How well do first-principles methods describe Er3Cu4Ge4 (Immm)?

Volume
- calculated, DFT (r2SCAN): 17.02 Å³/atom
- expt.: 17.19 Å³/atom (diffraction)